DD-r2SCANH with spin-orbit coupling predicts that spinel CdIn$_{2}$O$_{4}$ has a calculated bandgap energy of 3.41 eV.
Measurements on BiSiTe3 (R-3) find a band gap of 0.25 eV (infrared absorption edge). G0W0 with spin-orbit coupling predicts that BiSiTe3 in P-31m has a calculated bandgap energy of 0.43 eV.
r2SCAN meta-GGA gives BeCdGe$_{2}$P$_{4}$ in I$\bar{4}$, No. 82 a calculated bandgap energy of 1.25 eV.
HSE06 hybrid DFT predicts that CaCrTeO$_{6}$ in P$\bar{3}$1c, No. 163 has a calculated bandgap energy of 2.78 eV.
In experiments on BaIn2Se4 (Fddd), the band gap is 2.62 eV (single crystal, 11 K, optical energy gap). HSE06 hybrid DFT gives BaIn$_{2}$Se$_{4}$ in Fddd, No. 70 a calculated bandgap energy of 2.69 eV.
Experiment gives Mg2Si (Fm-3m) a band gap of 0.78 eV (optical indirect gap). DD-RSH-CAM gives Mg$_{2}$Si in Fm$\bar{3}$m, No. 225 a calculated bandgap energy of 0.54 eV.
HSE06 hybrid DFT gives TiSn$_{2}$O$_{6}$ in P4$_{2}$/mnm, No. 136 a calculated bandgap energy of 3.56 eV.
r2SCAN meta-GGA gives Sr$_{5}$Ca$_{3}$Si$_{4}$ in Pm, No. 6 a calculated bandgap energy of 0.67 eV.
r2SCANh gives NaInSe$_{2}$ in R$\bar{3}$m, No. 166 a calculated bandgap energy of 2.03 eV.
r2SCAN+rVV10 predicts that YSc$_{3}$P$_{4}$ in Cmmm, No. 65 has a calculated bandgap energy of 0.00 eV.
HSE06 hybrid DFT predicts that PrO(NO$_{3}$) in Aem2, No. 39 (remark: 4f levels left out) has a calculated bandgap energy of 4.71 eV.
r2SCANh predicts that LaSc3Nb4(PO4)8(SO4)4 in P1 has a calculated bandgap energy of 3.95 eV.
DD-RSH-CAM with spin-orbit coupling gives AgZnGaTe$_{3}$ in I$\bar{4}$2d, No. 122 a calculated bandgap energy of 1.47 eV.
Experimentally, TaON (phase not stated) has a band gap of 2.4 eV (approximate). r2SCAN meta-GGA gives TaON in P2$_{1}$/c, No. 14 (no spin) a calculated bandgap energy of 1.57 eV.
DD-RSH-CAM with spin-orbit coupling predicts that Cs$_{2}$MgSnTe$_{4}$ in I$\bar{4}$2m, No. 121 has a calculated bandgap energy of 2.07 eV.
In experiments on GaAl2N3 (alloy, P63mc), the band gap is 4.87 eV (film, optical transmittance and reflectance). evGW0 gives GaAl2N3 in Cm a calculated bandgap energy of 5.42 eV.
HSE06 hybrid DFT predicts that BaGaSiH in P3m1, No. 156 has a calculated bandgap energy of 1.00 eV.
HSE06 hybrid DFT predicts that CoGa$_{15}$Si$_{16}$O$_{48}$ in P31m, No. 157 has a calculated bandgap energy of 2.15 eV.
r2SCAN+U gives Sr$_{3}$SnV$_{12}$O$_{32}$ in Cm, No. 8 a calculated bandgap energy of 0.73 eV.
r2SCAN meta-GGA gives Ba$_{2}$ZnAs$_{2}$ in Ibam, No. 72 a calculated bandgap energy of 0.95 eV.
r2SCAN meta-GGA gives BiInO$_{4}$ in Cmmm, No. 65 a calculated bandgap energy of 0.00 eV.
HSE06 hybrid DFT predicts that shandite Co$_{3}$InSnS$_{2}$ has a calculated bandgap energy of 0.70 eV.
HSE06 hybrid DFT gives Bi2CdTiO6 in R3 a calculated bandgap energy of 3.86 eV.
HSE06 hybrid DFT predicts that PbSBr in C2/m, No. 12 has a calculated bandgap energy of 2.02 eV.